Computed values

Crystal, Symmetry, Case, Method, Result, measured
SnNiBO4, #64, -, DFT-r2SCAN, max. atomic spin moment ms 1.690 μB, -
TiNbNi4Al2, #123, -, AM05, volume per atom 12.7 Å3/atom, -
ordered W0.5Mo0.5S2, #187, -, B3LYP, theoretical energy band gap 1.83 eV, "W0.5Mo0.5S2 (alloy, P63/mmc): band gap 1.4 eV (photoluminescence at ambient conditions)"
Cs2OsBr6, #225, -, MACE-MPA-0 (machine-learned potential), volume per atom 37.4 Å3/atom, -
CuPt-ordered GaP0.5As0.5, -, -1.5% isotropic strain within the (11-20) plane, DFT-PBEsol, strain energy 5.110 meV per atom; ⟨σ∥⟩ (tension positive) -2.593 GPa, -
Sc2NbVGa4Sb4, #21, with the lattice vectors of Sc2NbVAl4Sb4, DFT-PBEsol, magnetic moment per atom 0.01 μB/atom, -
ordered Mg0.5Hg0.25Zn0.25O, #44, -, DFT-PBE, E_form -1.62 eV atom⁻¹, -
ordered W0.5Mo0.5Ge0.5Si1.5, #38, -, DFT-PBEsol, "near-Fermi-level density of states (DOS, window half-width ≈ 0.2 eV) 0.102 states/eV per atom", -
ordered Ge0.25Si0.75O2, #12, +1% isotropic strain within the (100) plane, DFT-PBEsol, harmonic mean of the directional hole effective masses 1.253 m₀; strain energy 2.557 meV per atom; ⟨σ∥⟩ (tension positive) 5.298 GPa, -
Li2SbAsO6, #148, "0% unlike-species pairs, R-3 ordering", SevenNet-l3i5 (machine-learned potential), E_form -1.60 eV atom⁻¹, -
Fe5Co2PdNi2, P4/mmm, -, vdW-DF-C09, "near-Fermi-level density of states (DOS, window half-width ≈ 0.2 eV) 1.147 states/eV per atom; electron spin polarization in an energy window around EF -74.26 %; max. atomic spin moment ms 2.911 μB", -
Ag2ZnFeF7, #46, -, DFT-r2SCAN, magnetic moment per atom 0.00 μB/atom, -